Calculated properties

crystal & space group & functional & max. atomic moment [μ_B] & saturation magnetisation μ_0M_s [T] & experiment \\
\hline
wolframite-type NiMoO4 & P2/c & r²SCAN+U & 1.69 & 0.00 & NiMoO4 (C2/m): ordered moment = 1.62 μB (for Ni, 1.5 K, neutron powder diffraction) \\